Calculated properties

- Ti2Mn2Ir2GaAl (space group P-4m2): r2SCAN meta-GGA (remark: doubtful) magnetic moment 0.80 μB per atom
- Sc3TlO (space group No. 221): r2SCAN meta-GGA D(E) averaged from about 0.2 eV below to about 0.2 eV above EF 0.635 states/eV per atom, isotropic shear modulus μ (Hill approximation) 67.62 GPa, Young's modulus E in the Hill approximation 167.7 GPa, single-crystal elastic constant C11 196.4 GPa, single-crystal elastic constant C12 63.19 GPa, single-crystal elastic constant C44 68.31 GPa
- Cd3Zn5S4Se4 (space group No. 156): GGA-PBEsol heat of formation -0.66 eV atom⁻¹
- C3H5As3O8 (space group No. 36): r2SCAN+D3(BJ) heat of formation -0.62 eV atom⁻¹
- rutile magnesium fluoride, under biaxial strain of +3% in the (110) plane: r2SCAN meta-GGA cell length a 4.667 Å, unit-cell parameter c 3.138 Å, density 3.030 g/cm³, nearest-neighbor distance averaged over all atoms 2.003 Å, minimum first-shell distance around F 1.969 Å, maximum distance from F to its first-shell neighbors 2.049 Å; vs lab value: unstrained MgF2 (P42/mnm): density 3.13 g/cm³ (293 K); unstrained MgF2 (rutile, P42/mnm): a = 4.62, c = 3.05 Å
- Y4Ir3Au (space group No. 123), [100] axis strained uniaxially by +1%: r2SCAN meta-GGA unit-cell parameter c 14.31 Å, density 11.28 g/cm³, nearest-neighbor distance averaged over all atoms 2.970 Å, minimum first-shell distance around Y 2.939 Å, maximum distance from Y to its first-shell neighbors 3.455 Å, mean transverse strain ε_trans -0.379 %
- chalcopyrite copper aluminum disulfide, under biaxial strain of +2% in the (110) plane: GGA-PBEsol atomic volume 18.5 Å³ per atom; vs lab value: unstrained CuAlS2 (I-42d): volume 18.38 Å³/atom (diffraction)
- PuZn2 (space group No. 227): PET-OMat-S (machine-learned potential) atomic volume 19.0 Å³ per atom; vs lab value: volume 19.47 Å³/atom (diffraction)
- Ga5N2AsSb2 (space group No. 119): r2SCAN meta-GGA heat of formation -0.01 eV atom⁻¹
- ReNi4 (space group I4/m): SevenNet-0 (machine-learned potential) single-crystal elastic constant C44 86.15 GPa, Poisson's ratio (Voigt–Reuss–Hill average) 0.390, longitudinal acoustic velocity (polycrystalline average) 5.194 km/s, polycrystalline transverse sound velocity 2.203 km/s, Debye temperature ΘD from the average sound velocity 327.1 K
- Ti3Ru2Ir (space group No. 139), 56% unlike-species pairs, I4/mmm ordering: OFR2 (remark: doubtful: it includes the strain energy of another functional's geometry) heat of formation -0.81 eV atom⁻¹
- V3Se2Te4 (space group No. 156), FM ordering: rev-vdW-DF2 atomic volume 24.0 Å³ per atom
- ordered In0.8Ga0.2As (space group No. 82): MGGAC electron band mass 0.07 m_e
- Pb4Mg2Se5Te (space group No. 164): HSE06 hybrid DFT theoretical bandgap energy 0.80 eV
- MoGa6 (space group No. 225): HSE06 hybrid DFT atomic volume 16.9 Å³ per atom
- Fe3Cu2Co2 (space group No. 12): MACE-MPA-0 (machine-learned potential) atomic volume 11.7 Å³ per atom
- C2H2N2O (space group No. 62), under 1 GPa: HSE06+D3 cell length a 8.367 Å, unit-cell parameter c 7.019 Å, density 1.557 g/cm³, nearest-neighbor distance averaged over all atoms 1.117 Å, minimum first-shell distance around C 1.150 Å, maximum distance from C to its first-shell neighbors 1.474 Å; vs lab value: C2H2N2O (Pnma): a = 8.519, b = 5.427, c = 7.235 Å (single crystal, 293 K, single-crystal X-ray diffraction, on the paper's own axes)
- La2Co4MgZn (space group No. 38): r2SCAN meta-GGA (remark: doubtful: it includes the strain energy of another functional's geometry) heat of formation 0.12 eV atom⁻¹
- oxygen (space group No. 136): HSE06+D3 (remark: doubtful: two programs disagree under rVV10) atomic volume 19.1 Å³ per atom
- TaMoIrRh (space group No. 47): GGA-PBEsol atomic volume 14.9 Å³ per atom
- Rb4IrO4 (space group No. 12): r2SCAN meta-GGA largest local magnetic moment (spin contribution) 1.675 μB
- tritin tetroxide (space group No. 14): HSE06 hybrid DFT theoretical bandgap energy 2.46 eV; vs lab value: Sn3O4 (P21/c): band gap 2.46 eV (powder, nanostructure, UV-vis diffuse reflectance)
- montroydite (HgO) (space group Pnma), -0.8% uniaxial strain along [010]: optB88-vdW (remark: doubtful) harmonic average of the effective mass of holes over crystal directions 1.257 m_e
- MoNi5 (space group Cmmm): SOGGA D(E) averaged from about 0.2 eV below to about 0.2 eV above EF 0.906 states/eV per atom
- Sb2InSn (space group P4/mmm), -3% biaxial strain in the (001) plane, other dimensions held: GGA-PBEsol (remark: doubtful) total energy per atom referenced to zero strain 28.79 meV per atom
- HfMoSn2Se8 (space group No. 12), under biaxial strain of -0.75% in the (010) plane: HSE06 hybrid DFT largest local magnetic moment (spin contribution) 1.669 μB
- Sc2BC2 (space group No. 139), under biaxial strain of +1.5% in the (001) plane: GGA-PBEsol cell length a 3.351 Å, unit-cell parameter c 10.59 Å, density 3.486 g/cm³, nearest-neighbor distance averaged over all atoms 1.770 Å, minimum first-shell distance around C 1.483 Å, maximum distance from C to its first-shell neighbors 1.483 Å; vs lab value: unstrained Sc2BC2 (I4/mmm): a = 3.326, c = 10.674 Å (diffraction)
- Au5Ag4Sb (space group P3m1), at 16 GPa: PBEsol+D3 D(E) averaged from about 0.2 eV below to about 0.2 eV above EF 0.262 states/eV per atom
- AgCuF6 (space group No. 149): r2SCAN meta-GGA heat of formation -1.34 eV atom⁻¹
- Ca3Ga3Si2SbO14 (space group P321), +1.5% biaxial strain in the (0001) plane: mBEEF theoretical bandgap energy 4.31 eV
- NaLaHf2O6 (space group No. 123): SCAN (remark: doubtful) electron band mass 0.62 m_e
- Pb7S2Se2Te3 (space group No. 12): PET-OMat-S (machine-learned potential) isotropic shear modulus μ (Hill approximation) 19.53 GPa, Young's modulus E in the Hill approximation 50.41 GPa, Poisson's ratio (Voigt–Reuss–Hill average) 0.290, longitudinal acoustic velocity (polycrystalline average) 2.919 km/s, polycrystalline transverse sound velocity 1.587 km/s, Debye temperature ΘD from the average sound velocity 167.0 K